Calculated properties

r²SCAN+rVV10 predicts that BiZnAlSe4 (space group P4/nnc) has a bulk modulus B_0 of 39 GPa.
r²SCAN+U gives GaCrTeO6 (space group #102) a bulk modulus B_0 of 218 GPa.
DFT-r2SCAN gives Pb3Cd2O8 (space group #212) a bulk modulus B_0 of 78 GPa.
r²SCAN+rVV10 gives titanium pyrophosphate (space group #43) a bulk modulus B_0 of 58 GPa. As measured, TiP2O7 (Pa-3) has a bulk modulus of 42 GPa (high-pressure synchrotron X-ray powder diffraction).
DFT-r2SCAN gives beta-ruthenium tetraphosphide (space group #2) a bulk modulus B_0 of 157 GPa.
r²SCAN+rVV10 predicts that Cd2ZnAs2 (space group #142) has a bulk modulus B_0 of 61 GPa.
r²SCAN+rVV10 gives Ta5Se8 (space group #194) a bulk modulus B_0 of 93 GPa.
DFT-r2SCAN predicts that Zr2GaN (space group #194) has a bulk modulus B_0 of 156 GPa.
DFT-r2SCAN predicts that GaAlSiO4 (space group #161) has a bulk modulus B_0 of 28 GPa.
DFT-r2SCAN gives Li3Ti4Ir4CuSi4 (space group #215) a bulk modulus B_0 of 191 GPa.
DFT-r2SCAN predicts that Ba2LaAgHf4O12 (space group #6) has a bulk modulus B_0 of 168 GPa.
DFT-r2SCAN predicts that In2Si2O7 (space group Fd-3m) has a bulk modulus B_0 of 263 GPa.
r²SCAN+rVV10 predicts that As2SO8 (space group #9) has a bulk modulus B_0 of 117 GPa.
DFT-r2SCAN predicts that MgAlSiAs3 (space group #20) has a bulk modulus B_0 of 69 GPa.
DFT-r2SCAN gives Fe2CoIr (space group #123) a bulk modulus B_0 of 219 GPa.
r²SCAN+U gives MgTaV2O6 (space group #1) a bulk modulus B_0 of 189 GPa.
DFT-PBEsol predicts that BaPdS (space group #198) has a bulk modulus B_0 of 63 GPa.
r²SCAN+rVV10 gives In2SnTa2O6 (space group #63) a bulk modulus B_0 of 88 GPa.
DFT-r2SCAN gives TlAuS (space group Pmma) a bulk modulus B_0 of 28 GPa.
r²SCAN+rVV10 predicts that SrPb2SeS2 (space group #71) has a bulk modulus B_0 of 55 GPa.
r²SCAN+D4 gives Hf2CCl2 (space group #164) a bulk modulus B_0 of 53 GPa.
DFT-r2SCAN gives Pa3Tc2RuSn3 (space group P-62m) a bulk modulus B_0 of 153 GPa.
r²SCAN+U gives nickel(III) oxide (space group #11) a bulk modulus B_0 of 125 GPa.
r²SCAN+rVV10 predicts that Zn2InOF5 (space group #4) has a bulk modulus B_0 of 86 GPa.
DFT-r2SCAN predicts that La2SnO (space group P4/nmm) has a bulk modulus B_0 of 68 GPa.
DFT-r2SCAN gives Pt3P3S3Cl (space group #9) a bulk modulus B_0 of 43 GPa.
DFT-r2SCAN gives Na4Li8Sn3Sb (space group I4/mmm) a bulk modulus B_0 of 28 GPa.
r²SCAN+rVV10 predicts that AgScS2 (space group #164) has a bulk modulus B_0 of 82 GPa.
r²SCAN+rVV10 gives LaInBiAs (space group #11) a bulk modulus B_0 of 58 GPa.
DFT-r2SCAN gives Mn3Al4Ge2 (space group #43) a bulk modulus B_0 of 84 GPa.
DFT-r2SCAN gives indium(III) selenide (space group #160) a bulk modulus B_0 of 25 GPa. As measured, it has a bulk modulus of 40 GPa (3-layer polytype, powder, synchrotron XRD in diamond anvil cell).
DFT-r2SCAN predicts that Ca4ZnSi7 (space group Fmm2) has a bulk modulus B_0 of 65 GPa.